{"formula": "Ba1 Ca1 Li2 P2 (11-20) surface", "sg": "P-3m1", "case": "6.6 Å slab", "xc": "LDA", "electron affinity (EA) [eV]": 2.32}
{"formula": "Sn3O4", "sg": "P21/c", "case": "Ru substituting for Sn (3-fold site), 1 in 12", "measured": "Sn3O4 (P21/c): band gap = 2.61 eV (nanostructure, diffuse reflectance)", "xc": "HSE06", "computed maximum bandgap in the neighbourhood of the Fermi energy [eV]": 1.581, "computed highest occupied to lowest unoccupied eigenvalue gap [eV]": 1.581}
{"formula": "La3NiSi3", "sg": "Imm2", "case": "(010) surface, 4.3 Å film", "xc": "r²SCAN", "E_vac − EF [eV]": 2.86}
{"formula": "Al1 As2 Ga2 P1 (0 1 0) surface", "sg": "Imm2", "case": "7.9 Å slab", "xc": "HSE06@PBE", "computed lowest direct bandgap [eV]": 2.195}